beta-magnesium silicide, biaxially strained by -1.5% in the (001) plane by PBEsol+D3(BJ) (remark: without LO-TO splitting) -> highest zone-center phonon 317 cm-1 [experiment: unstrained Mg2Si (Fm-3m): highest zone-centre phonon = 266.9 cm⁻¹ (300 K, infrared-active TO mode)]